DFT results

monoclinic C14H8N2O4 [Pc, No. 7] by HSE06 → calculated E_gap 2.97 eV
tetragonal Ag5CoF8 [I-4, No. 82] by HSE06 → calculated E_gap 1.44 eV
monoclinic TlCuSbBr6 [C2, No. 5] by HSE06 → calculated E_gap 1.31 eV
tetragonal LiZnInF6 [P42nm, No. 102] by HSE06 → calculated E_gap 6.54 eV
monoclinic RaLuAgS3 [C2/m, No. 12] by HSE06 → calculated E_gap 2.00 eV
monoclinic NaBaAsS3 [P21/c, No. 14] by r²SCAN+rVV10 → calculated E_gap 2.11 eV
orthorhombic Zr4IrC2 [Cmcm, No. 63] by r2SCAN → calculated E_gap 0.00 eV
skutterudite IrP3 by GW (G0W0@r²SCAN) → calculated E_gap 0.72 eV
NaTlPbCl6 [P-31c] by HSE06 → calculated E_gap 3.08 eV
rhombohedral Y4Ti3SnO14 [R-3m, No. 166] by r2SCAN → calculated E_gap 3.51 eV
orthorhombic Ca3SiO [Imma, No. 74] by GW (G0W0@r²SCAN) → calculated E_gap 0.83 eV; vs measured: band gap = 0.87 eV (powder, diffuse reflectance)
ZnCrP2O7 [P-1] by HSE06 → calculated E_gap 3.61 eV
tetragonal CsCu2F4 [I41/a, No. 88] by HSE06 → calculated E_gap 0.00 eV
tetragonal GaCrWO6 [P42nm, No. 102] by HSE06 → calculated E_gap 3.04 eV
tetragonal KBa4Sb3O [I4/mcm, No. 140] by HSE06 → calculated E_gap 1.64 eV
orthorhombic Ce2AmN3 [Immm, No. 71] by HSE06 → calculated E_gap 0.00 eV